{"formula": "rocksalt lead selenide", "case": "at p = 2 GPa", "xc": "r2SCANh+SOC", "calculated E_gap [eV]": 0.2, "observed": "PbSe (cubic, Fm-3m) at ambient pressure: band gap 0.28 eV (direct)"}
{"formula": "MgMnNi4Au2N2", "sg": "I4/mmm", "xc": "PBEsol+DMFT", "remark": "not the ground state", "calculated E_gap [eV]": 0.0}
{"formula": "orthorhombic Ba2BiInS5 (barium bismuth indium sulfide)", "sg": "Cmc21", "xc": "HSE06 hybrid DFT", "calculated E_gap [eV]": 2.3, "observed": "band gap 1.55 eV"}
{"formula": "KAgAl2S4", "sg": "I-42m", "xc": "DD-RSH-CAM", "calculated E_gap [eV]": 3.6}
{"formula": "triclinic Pd7PtIn4 intermetallic", "sg": "P-1", "xc": "HSEsol", "calculated E_gap [eV]": 0.0}
{"formula": "tetragonal K2NaLiSe2 (potassium sodium lithium selenide)", "sg": "P-4m2", "xc": "AK13", "calculated E_gap [eV]": 5.7}
{"formula": "cubic TeSnO4", "sg": "P213", "xc": "ωB97X", "calculated E_gap [eV]": 7.4}
{"formula": "orthorhombic gallium(II) sulfide", "sg": "Pnnm", "xc": "HSE06 hybrid DFT", "calculated E_gap [eV]": 3.0, "observed": "GaS (beta polytype, hexagonal, P63/mmc): band gap 2.59 eV (77 K)"}
{"formula": "orthorhombic TiIr5 intermetallic", "sg": "Cmmm", "xc": "DFT-LDA", "calculated E_gap [eV]": 0.0}
{"formula": "monoclinic calcium metaniobate", "sg": "C2/m", "xc": "vdW-DF-C09", "calculated E_gap [eV]": 3.5}
{"formula": "monoclinic HfMoS4 (hafnium molybdenum sulfide)", "sg": "Pm", "xc": "LAK", "calculated E_gap [eV]": 0.0}
{"formula": "cubic TiHfZn4 intermetallic", "sg": "F-43m", "xc": "DFT (PBEsol)", "calculated E_gap [eV]": 0.0}